DFT results

Within MACE-MPA-0 (machine-learned potential), cubic dirhodium phosphide (Rh$_{2}$P) (Fm$\bar{3}$m) (remark: without LO-TO splitting) is found to have a top optical phonon of 320 cm-1. Within PW91, orthorhombic In$_{2}$AlN$_{3}$ (Cmc2$_{1}$) is found to have a volume of 14.0 Å³/atom. A sheet of LaTe2I2 (on the lattice of HfTe2I2) was studied in r2SCAN+SOC, where its electron affinity equals 4.95 eV. cubic silver metaniobate was studied in PET-OMat-S (machine-learned potential), where its volume equals 13.0 Å³/atom. Measurements on AgNbO3 (Pbcm) find a volume of 12.15 Å³/atom (292 K, diffraction).